First-principles data

InGaAl2N4 (Cm), +1.2% uniaxial strain along [010]
functional: SCAN
theoretical energy gap: 2.3 eV

monoclinic GeSi₂O₆ (C2), ε = -2.4% along [001], all other strain components zero
functional: PW91
theoretical energy gap: 4.3 eV

NaGaO2 (P4/mmm)
functional: PBE+rVV10L
theoretical energy gap: 0.0 eV

trigonal Ta₃Pb₃C₄Ge₂ (P3m1)
functional: DFT-LDA
theoretical energy gap: 0.0 eV

Fe₂SSe, sheet, uniaxial strain εxx = +3%, x ∥ shortest lattice vector
functional: r2SCAN meta-GGA
theoretical energy gap: 0.0 eV

monoclinic Na₂In₂GeS₆ (Cc), ε = +2.25% along [100], all other strain components zero
functional: GGA-PBE
theoretical energy gap: 2.2 eV
observed: unstrained Na2In2GeS6 (Cc): band gap = 3.17 eV (powder, 298 K, UV-vis diffuse reflectance)

GeSi4C5 (I-4)
functional: HSE06@PBE
theoretical energy gap: 2.4 eV

monoclinic silver orthovanadate
functional: PBE0
theoretical energy gap: 2.8 eV

monoclinic In₃AlN₄ (Pm), -3% biaxial strain parallel to (001)
functional: HSE06@PBE
theoretical energy gap: 1.4 eV

tetragonal Zn₂STe (P-4m2), -2.25% biaxial strain parallel to (110)
functional: GGA-PBEsol
theoretical energy gap: 0.9 eV
observed: unstrained ZnS0.5Te0.5 (alloy): band gap = 2.36 eV

InGaSb2 (P3m1), at 6 GPa
functional: PW91
theoretical energy gap: 0.0 eV
observed: Ga0.5In0.5Sb (alloy, F-43m) at ambient pressure: band gap = 0.34 eV

MgPtTiO4 (Imma), -1% uniaxial strain along [001]
functional: GGA-PBEsol
theoretical energy gap: 0.0 eV

NiTa2O6 (P42/mnm), spins alternating (001) planes
functional: DFT-LDA
remark: doubtful
theoretical energy gap: 0.5 eV

orthorhombic HfGe₂SiO₈ (Pmmm)
functional: PBE0@PBE
theoretical energy gap: 4.0 eV

trigonal InGaP₂ (P3m1), +3% biaxial strain parallel to (0001)
functional: HSE06@PBE
theoretical energy gap: 1.0 eV
observed: InGaP2 (phase not stated): band gap = 1.83 eV (p-type layer in tandem cell)

InGa3Se3S (P3m1), at 4.5 GPa
functional: PBEsol+D3(BJ)
theoretical energy gap: 0.6 eV

rhombohedral TaNb₃C₄ (R-3m)
functional: r2SCAN meta-GGA
theoretical energy gap: 0.0 eV

AlN (P63/mmc)
functional: GW (G₀W₀@PBE)
theoretical energy gap: 3.1 eV
observed: AlN (phase not stated): band gap = 6.2 eV (298 K, second group's measurement, ±0.1 eV, optical absorption)

hexagonal diplatinum silicide (Pt₂Si) (P6₃/mmc), at p = 3 GPa
functional: WC
theoretical energy gap: 0.0 eV

tetragonal Li₆O₂ClBr (P4/mmm)
functional: GW (G₀W₀@PBE)
theoretical energy gap: 6.7 eV

monoclinic PtPdSi₂ (P2₁/m), uniaxial strain ε = -1% along [100]
functional: GGA-PBE
theoretical energy gap: 0.0 eV

Pb3Si5 (C222)
functional: r2SCAN meta-GGA
theoretical energy gap: 0.0 eV

GeSb2Se2Te2, sheet, -1% uniaxial strain in its plane, at right angles to a shortest lattice vector
functional: HSE06@PBE
theoretical energy gap: 0.9 eV

cubic RbGaO₂ (Fd-3m), -2% biaxial strain parallel to (001)
functional: GGA-PBEsol
theoretical energy gap: 2.5 eV

Chevrel-phase BaMo₆S₈
functional: GGA-PBEsol
theoretical energy gap: 0.0 eV

orthorhombic lead(II) fluoride
functional: r2SCAN meta-GGA
theoretical energy gap: 4.8 eV
observed: PbF2 (phase not stated): band gap = 5.8 eV (300 K)

Tl₂ClI, sheet, ε_biax = +3% in plane
functional: HSE06@PBE
theoretical energy gap: 3.1 eV

orthorhombic Ni₂OSBr₂ (Pmm2)
functional: optB88-vdW
theoretical energy gap: 0.0 eV

tetragonal PbBi (P4/mmm)
functional: optB88-vdW
theoretical energy gap: 0.0 eV

hexagonal SnGe₂ (P-6m2)
functional: r2SCAN meta-GGA
theoretical energy gap: 0.0 eV

RuVCN (P3m1)
functional: PBE+SOC
theoretical energy gap: 0.0 eV

tetragonal HgZn₂PSb (P4mm)
functional: GGA-PBE
theoretical energy gap: 0.0 eV